At the the study of doping limits (r2SCAN, against HSE06's band edges) level, CdSrO2 (space group Pnma, #62) shows a n-type doping limit below the conduction-band bottom of -0.80 eV and a p-type doping limit above the valence-band top of 0.32 eV.

At the HSE06+D3 level, In11BiY12S36 (space group Pm, #6) shows a theoretical band gap with spin-orbit coupling of 2.43 eV, a density of 3.87 g/cm³ and an energy above competing phases of 135 meV/atom.

According to r²SCAN, Co2USi2(103) (space group I4/mmm, #139) has an adsorption energy of whole H2 in r2SCAN of -0.17 eV.

According to RPA, on RPBE's structures, HfPt2Si(111) (space group Cmcm, #63) (sites: 2) has an adsorption energy of CO in the RPA of -1.06 eV.

At the r²SCAN level, Ti4FeS8(20-1) (space group C2/m, #12) shows a work function of 4.73 eV.

At the G0W0 with spin-orbit coupling level, ordered AlSb0.5P0.5 (space group P-4m2, #115) shows a theoretical band gap of 1.38 eV.

At the RPBE level, the (110) facet of vasilite (Pd16S7) shows a surface energy of 0.67 J/m².

At the r²SCAN level, the (010) surface of AgSi15C16 (space group Cm) shows a surface energy of 2.49 J/m².

At the r²SCAN level, Gd2InGe2 (space group P4/mbm) shows an energy of formation of -0.78 eV per atom.

At the r²SCAN level, Ta3ZrC4(100) (space group Pm-3m, #221) shows a surface energy of 1.64 J/m².

At the r²SCAN level, Ba2PbSb2O8 (space group R-3m) shows a net moment of 0.00 μB per atom.

At the HSE level, Ag2CaSe2 (space group P-3m1, #164) shows a theoretical least direct gap of 1.52 eV and a theoretical band gap with spin-orbit coupling of 1.41 eV.

At the r2SCAN+rVV10 level, Rb2NaInBr6 (space group Fm-3m) shows a volume of 32.9 Å³ per atom.

At the HSEsol level, calcium bismuth tantalate (space group Cmc21, #36) shows a theoretical least direct gap of 4.20 eV, a theoretical band gap with spin-orbit coupling of 4.03 eV, a density of 8.76 g/cm³ and an energy above competing phases of -26 meV/atom.

Measurements on Li3BN2 (P42/mnm) find a volume of 9.45 Å³/atom (diffraction). According to r²SCAN, lithium nitridoborate (space group I41/amd, #141) has a volume of 9.2 Å³ per atom.

At the r2SCAN+rVV10 level, indium disilicate(110) (space group C2/m, #12) shows a surface energy of 1.18 J/m².

According to r²SCAN, SmTh3N4 (space group Pm-3m) has a shear modulus of 94 GPa and a Young's modulus of 241 GPa.

According to r2SCAN, against HSE06's band edges, thallium at the strontium position (TlSr) in HfSr2O4 (space group P42/ncm, #138) has a defect's donor level, below the conduction-band bottom of 3.39 eV, a defect's acceptor level, above the valence-band top of 2.02 eV, a defect's deepest level, from the nearer band edge of 2.02 eV, a peak of the defect's emission of 2.29 eV and a defect's classical barrier to capture of 1.07 eV.

At the r²SCAN level, BiLa3O6(001) (space group C2/c, #15) shows a surface energy of 0.50 J/m².

At the r²SCAN level, GaZn3YBaO7 (space group P63mc, #186) shows an energy of formation of -2.41 eV per atom.

According to the study of doping limits (r2SCAN, against HSE06's band edges), GaZn2CuTe4 (space group I-42m, #121) has a n-type doping limit below the conduction-band bottom of 0.825 eV and a p-type doping limit above the valence-band top of 0.07 eV.

At the r²SCAN level, Ga2NiZr6(21-31) (space group P-62m, #189) shows a surface energy of 1.87 J/m².

At the r²SCAN level, Ga3Y5(21-32) (space group P63/mcm, #193) shows a surface energy of 1.17 J/m².

According to r²SCAN, zinc orthotitanate(011) (space group Pnma, #62) has a surface energy of 0.75 J/m².

According to HSE, Ga2ZnGeAs4 (space group I-42m, #121) has a theoretical least direct gap of 1.27 eV and a theoretical band gap with spin-orbit coupling of 1.16 eV.

At the r²SCAN level, Sc4GeN3 (space group P63/mmc, #194) shows a bulk modulus of 162 GPa.

According to r²SCAN, La2BiO2 (space group I4/mmm) has a volume of 23.7 Å³ per atom.

According to r2SCAN+rVV10, Hf2TaMn3 (space group Pbcm) (elements: metals) has an energy of the cheapest swap of two unlike atoms of -0.13 eV.

In the lab, LaScO3 (Pnma) shows a band gap of 6.0 eV (onset of optical conductivity). According to G0W0 with the Bethe-Salpeter equation (from r2SCAN), orthorhombic LaScO3 (space group Pnma) has a theoretical optical gap by G0W0 and the Bethe-Salpeter equation of 6.53 eV, an energy of the lowest direct exciton by G0W0 and the Bethe-Salpeter equation of 6.53 eV and a theoretical binding energy of the exciton that the optical gap counts of 0.45 eV.

At the r²SCAN level, ScMg2Ni (space group I4/mmm) shows a volume of 18.8 Å³ per atom.

Measurements on PdSi (Pnma) find a density of 7.693 g/cm³ (MnP type, X-ray density). According to GGA-PBEsol, MnP-type palladium monosilicide has a density of 7.69 g/cm³, an energy above competing phases of -54 meV/atom and a states at Fermi level of 0.25 per eV per atom.

At the HSEsol level, CaMg8Hg3Se12 (space group P1) shows a theoretical band gap with spin-orbit coupling of 2.27 eV, a density of 4.56 g/cm³ and an energy above competing phases of 58 meV/atom.